Computed values

Calculations on Ag5Sn (C2, No. 5) with hybrid DFT (HSE06) yield a formation energy from the elements of 0.0 eV atom⁻¹.

With MACE-MPA-0 (machine-learned potential), we obtain for W4TiN5 (P-6m2, No. 187) a formation energy from the elements of -0.5 eV atom⁻¹.

Calculations on BaCaF2Br2 (P4mm, No. 99) with MS1 yield a V/N of 23 Å3/atom.

With EAM (force field), we obtain for Ti3Al2 (R-3m, No. 166) an elastic constant C44 of 18.74 GPa, a VRH Poisson's ratio of 0.396, a longitudinal wave speed c_L in a polycrystal of 5.487 km s⁻¹, a transverse elastic wave velocity in the polycrystal of 2.280 km s⁻¹ and a Debye temperature Θ_D from the average sound velocity of 293.3 K.

Calculations on NaLaHgBr6 (P312, No. 149) (under 1 GPa) with TM yield a calculated E_g^dir of 2.445 eV.

Calculations on La2CuGeAl6 (P4mm) with DFT (r2SCAN) yield a calculated band gap E_g of 0.0 eV.

Calculations on NbGe2 (Fddd) with hybrid DFT (HSE06) yield a Debye temperature Θ_D from the average sound velocity of 468.7 K.

With hybrid DFT (HSE06), we obtain for GeSc2STe3 (R3m, No. 160) ((0001) in-plane biaxial strain of -0.5%) a calculated band gap E_g of 0.0 eV.

With PET-MAD-S 1.6 (machine-learned potential), we obtain for Ga2SeTe2 (Imm2) (at 2 GPa) a V/N of 28 Å3/atom.

Calculations on HfZrPtS6 (P3m1, No. 156) with rVV10 yield a compression modulus of 44 GPa.

With DFT (LDA), we obtain for L12 ZrPt3 an electronic density of states near the Fermi level (within about 0.2 eV) of 0.162 states/eV per atom and an average Fermi velocity of 3.842 10⁵ m/s.

Calculations on BeZnTe2 (I-42d) with DFT-PBEsol yield an elastic constant C33 of 82.31 GPa, an elastic constant C44 of 40.16 GPa, a VRH Poisson's ratio of 0.261, a longitudinal wave speed c_L in a polycrystal of 4.192 km s⁻¹, a transverse elastic wave velocity in the polycrystal of 2.386 km s⁻¹ and a Debye temperature Θ_D from the average sound velocity of 270.9 K.

Calculations on TiRh2Al (P4/mmm, No. 123) with hybrid DFT (HSE06) yield a formation energy from the elements of -1.2 eV atom⁻¹.

With HSE06+D3, we obtain for 3R-WS2 (R3m) (+4.5% shear strain between [11-20] and [0001]) (remark: without LO-TO splitting) a highest-frequency Γ mode without LO–TO splitting of 457 cm-1. Experiment gives WS2 (P63/mmc) a highest zone-centre phonon of 438 cm⁻¹ (at 300 K, by infrared reflectance, on a pressed pellet).

Calculations on Ga4AlAs3N2 (C2, No. 5) with PET-OMAD-S (machine-learned potential) (remark: without LO-TO splitting) yield a highest-frequency Γ mode without LO–TO splitting of 577 cm-1.

With DFT-PBEsol, we obtain for LaInSe2 (P2_1/m, No. 11) (remark: without LO-TO splitting) a highest-frequency Γ mode without LO–TO splitting of 189 cm-1.